DFT results

Formula  Symmetry  Case  Method  Result  measured
CrAlB3  Cm  -1% biaxial strain in the (001) plane  GGA-PBEsol  longest Al bond length in the first coordination shell 2.530 angstrom; strain perpendicular to the (001) plane 0.353 %  -
SmKO2  P6_3/mmc, No. 194  -  SCAN  magnetic moment per atom 1.24 Bohr magnetons per atom  -
In6AlAs5Sb2  Cm  +1% uniaxial strain along [010], other dimensions held  GGA-PBEsol  E_strain 0.811 meV/atom; applied uniaxial stress (σ > 0 for tension) 0.904 GPa  -
Ga4TeSeS2  P3m1, No. 156  -  rVV10  lowest zone-center optical phonon frequency (negative if imaginary) 20.58 cm^-1  -
W3Ag  P2/m, No. 10  -  PET-OMAD-S (machine-learned potential)  compression modulus 257 GPa  -
wurtzite GaN  P63mc  -  PET-OMat-S+D3(BJ) (machine-learned potential)  compression modulus 174 GPa  bulk modulus 210 GPa (wurtzite, Brillouin scattering)
Al2B2N3As  Pmm2  at 4 GPa  rVV10  average electron effective mass 0.25 m_e  -
In2Ge2O5  P-3m1, No. 164  -  GGA-PBE  orientationally averaged effective hole mass (harmonic average) 1.195 m_e  -
nickel germanide (NiGe)  F-43m, No. 216  -  SevenNet-l3i5 (machine-learned potential)  cell volume per atom 18.4 Å3/atom  NiGe (Pnma): volume 13.40 Å³/atom (diffraction)
ordered Ge2.5Si0.5N4  R-3m, No. 166  (0001) plane strained biaxially by +3%  HSE06@PBE  calculated E_g (direct) 2.546 eV  -
ordered Ge0.375Si0.625  Amm2, No. 38  -2.4% [010] uniaxial strain, lateral dimensions fixed  LDA  lowest zone-center optical phonon frequency (negative if imaginary) 70.16 cm^-1  -
SrAg2ZrS4  Cmm2, No. 35  -  GGA-PBE  D_calc 4.795 g/cc; mean distance to the closest neighbouring atom 2.583 angstrom; cell parameter a 9.097 angstrom; cell parameter along the b axis 9.478 angstrom; lattice constant c 4.200 angstrom; S-site bond distance averaged over the first neighbor shell 2.643 angstrom  -
Ca3Ag8  Im-3m, No. 229  -  MACE-MPA-0 (machine-learned potential)  cell volume per atom 23.2 Å3/atom  -
Sn2GeSi3N8  Pm, No. 6  (001) plane strained biaxially by +1.5%  GGA-PBEsol  calculated electronic band gap 1.92 eV  -
defect chalcopyrite cadmium indium selenide  -  -  PET-OMAD-S (machine-learned potential)  E_form -0.54 eV atom⁻¹  -
PtPb4C4Sn  P3m1  -  PET-OMat-S (machine-learned potential)  cell volume per atom 20.2 Å3/atom  -